Calculations on trigonal LaGa3Al2 (space group P-3m1) with MACE-MPA-0 (machine-learned potential) yield a bulk modulus B0 of 64 GPa.
With HSE06, we obtain for tetragonal TiNbMoSi (space group P4mm) (with the lattice vectors of TiNbMoGa) an average DOS within approximately ±0.2 eV of the Fermi level of 0.570 states/eV per atom and a Fermi-surface average of vF of 3.751 10⁵ m/s.
With optB86b-vdW, we obtain for LaY3TeSe3At4 (space group Cm) (remark: doubtful: it includes the strain energy of another functional's geometry) a ΔHf of -1.6 eV per atom.
Calculations on orthorhombic Ta2FeCoPt4 (space group Cmmm) with vdW-DF-cx yield a net spin moment of 0.4 μ_B/atom.
With MACE-MPA-0 (machine-learned potential), we obtain for tetragonal Cd2Zn3Te5 (space group I-4m2) a mean atomic volume of 32 Å^3/atom.
Calculations on RbMg4P3 (space group P4/mmm) with PET-OMat-S (machine-learned potential) yield a G_Hill of 18.41 GPa, an E_Hill of 46.22 GPa, a single-crystal elastic constant C11 of 94.14 GPa, a single-crystal elastic constant C12 of 15.45 GPa, a single-crystal elastic constant C13 of 6.96 GPa and a single-crystal elastic constant C33 of 51.16 GPa.
With PBEsol, we obtain for orthorhombic Au2CdSiS4 (space group Pmn21) (with the lattice vectors of Au2ZnSiS4) a wavenumber of the lowest-lying optical phonon at the Brillouin zone centre (negative if imaginary) of 14.27 cm-1, an average ε∞ of 8.928 and a directionally averaged long-wavelength refractive index of 2.988.
Calculations on tetragonal K2PdH2 (space group I4/mmm) with LDA yield an electron effective mass of 0.27 m_e.
With DD-r2SCANH, we obtain for monoclinic GaScIn2N4 (space group Cm) (+1% biaxial strain parallel to (100)) a computed VBM–CBM gap of 2.2 eV.
With r2SCAN, we obtain for RbBa2TaO5 (space group Immm) (on the lattice of RbSr2TaO5) (remark: without LO-TO splitting) a highest phonon wavenumber at q = 0 (without LO–TO splitting) of 776 cm-1.
With PBEsol, we obtain for Li6AsO5I (space group F-43m) a bulk modulus B0 of 57 GPa.
Calculations on hexagonal gallium(II) sulfide (relaxed from P63/mmc) with r2SCAN+D4 yield a mean atomic volume of 21 Å^3/atom. When it is measured, the volume is 21.57 Å³/atom (diffraction).
Calculations on hexagonal Nb2RuAl3 (space group P63/mmc) with HSE06 (remark: doubtful: it includes the strain energy of another functional's geometry) yield a ΔHf of -0.6 eV per atom.
With r2SCAN, we obtain for tetragonal PdAu3Zn4 (space group P4/mmm) a cell parameter a of 3.105 Å, a lattice constant c of 12.62 Å, a calculated density of 13.09 g/cm3 and an average nearest-neighbor distance of 2.691 Å.
With mBEEF, we obtain for trigonal BeCd2Te3 (space group P3m1) (+1.2% biaxial strain parallel to (0001)) an E(ε) − E(0) of 1.719 meV per atom and a ⟨σ∥⟩ (tension positive) of 0.899 GPa.
Calculations on tetragonal CdSb2 (space group I4122) (-0.75% biaxial strain parallel to (110)) with PBEsol yield a wavenumber of the lowest-lying optical phonon at the Brillouin zone centre (negative if imaginary) of 31.50 cm-1.
Calculations on tetragonal Ag8Al (space group I4/mmm) (-3% biaxial strain parallel to (110)) with EAM (force field) yield a wavenumber of the lowest-lying optical phonon at the Brillouin zone centre (negative if imaginary) of 86.18 cm-1.
With HSE06, we obtain for hexagonal Ru5Al (space group P-62m) (remark: doubtful: it includes the strain energy of another functional's geometry) a ΔHf of -0.1 eV per atom.
Calculations on orthorhombic BaLaCuSe3 (space group Cmcm) (with the lattice vectors of BaYCuSe3) with PBEsol (remark: without LO-TO splitting) yield a highest phonon wavenumber at q = 0 (without LO–TO splitting) of 233 cm-1.
Calculations on tetragonal Sr2CuInO3S (space group P4/nmm) with LDA+U yield a hole effective mass (harmonic mean over directions) of 0.907 m_e.
Calculations on A15 vanadium-gallium with r2SCAN yield a calculated density of 6.881 g/cm3, an average nearest-neighbor distance of 2.447 Å, a cell parameter a of 4.754 Å and an average distance from the V site to its 14 nearest neighbors of 2.762 Å. As measured, it has a density of 6.64 g/cm³ (x-ray lattice parameters) and a = 4.816 Å (A15).
Calculations on orthorhombic Mg3Hf3Cu3Zn2In (space group Imm2) with PBEsol yield a polycrystalline P-wave velocity of 4.352 km s⁻¹, a transverse wave speed cT in a polycrystalline solid of 2.319 km s⁻¹ and an elastic-constant Debye temperature TD of 301.1 K.
Calculations on tetragonal YCoAl5 (space group P4/mmm) with PBEsol+DMFT yield a largest long-lived d-shell local moment in the paramagnetic state of 0.042 μ_B, a largest unscreened (instantaneous) d-shell local moment of 1.318 μ_B and a mass enhancement m*/m of 1.086.
With TPSS, we obtain for hexagonal magnesium silicide (Mg2Si) (space group P-62m) a computed VBM–CBM gap of 0.0 eV. Measurements on Mg2Si (cubic) find a band gap of 0.78 eV (indirect).